{"formula": "PbTl2Se2O8", "sg": "R-3m, no. 166", "xc": "HSE06", "bulk modulus [GPa]": 21}
{"formula": "ordered Cs0.5K0.5GeH3", "sg": "Pm, no. 6", "xc": "r2SCAN", "transverse speed of sound in a polycrystal [km/s]": 1.508, "elastic Debye temperature [K]": 185.3}
{"formula": "Mn2S3", "sg": "R-3c", "xc": "HSE06", "magnetic moment [μB/atom]": 0.00}
{"formula": "Cr2ZnN", "sg": "P63/mmc, no. 194", "xc": "optB88-vdW", "bulk modulus [GPa]": 172}
{"formula": "NiCo2Al3", "sg": "I4/mmm, no. 139", "xc": "PBEsol", "formation energy [eV/atom]": -0.62}
{"formula": "ordered W1.5Mo0.5TaAl", "sg": "Pm, no. 6", "xc": "optPBE-vdW", "density of states within about 0.2 eV of the Fermi level [states/eV per atom]": 0.564}
{"formula": "NpOSe", "sg": "P4/nmm, no. 129", "case": "+0.8% [100] uniaxial strain", "measured": "unstrained NpOSe (P4/nmm): a = 3.873, c = 6.924 Å (100 K, diffraction)", "xc": "PBEsol", "lattice constant c [Å]": 6.850, "density [g/cm³]": 11.00, "mean distance to the nearest neighbour [Å]": 2.519, "shortest distance from Se to its first shell of neighbours [Å]": 3.001, "longest distance from Se to its first shell of neighbours [Å]": 3.224, "mean transverse strain [%]": -0.243}
{"formula": "MoRh6Ga", "sg": "P4/mmm", "case": "+2.4% uniaxial strain along [100]", "xc": "HSE06", "volume [Å³/atom]": 13.8}
{"formula": "YHfGe", "sg": "P4/nmm, no. 129", "xc": "GAM", "calculated band gap [eV]": 0.00}
{"formula": "Fe2In3", "sg": "P-3m1, no. 164", "xc": "r2SCAN", "magnetic moment [μB/atom]": 0.98}
{"formula": "Cu2CoO3", "sg": "Pmmn, no. 59", "xc": "LDA", "magnetic moment [μB/atom]": 0.45}
{"formula": "NbAu6Ag", "sg": "C2/m", "case": "-3.6% uniaxial strain along [001]", "xc": "r2SCAN-L", "density of states within about 0.2 eV of the Fermi level [states/eV per atom]": 0.473}
{"formula": "CoRuAl", "sg": "I4mm, no. 107", "xc": "PBEsol", "volume [Å³/atom]": 12.4}
{"formula": "Mg5Pd4Co", "sg": "P4/mmm, no. 123", "xc": "MACE-MPA-0 (machine-learned potential)", "volume [Å³/atom]": 15.7}
{"formula": "KAsS3", "sg": "Immm, no. 71", "xc": "MACE-MPA-0 (machine-learned potential)", "formation energy [eV/atom]": -0.45}
{"formula": "WSBr4", "sg": "P-1", "xc": "rev-vdW-DF2", "median energy of the optical transitions [eV]": 3.067}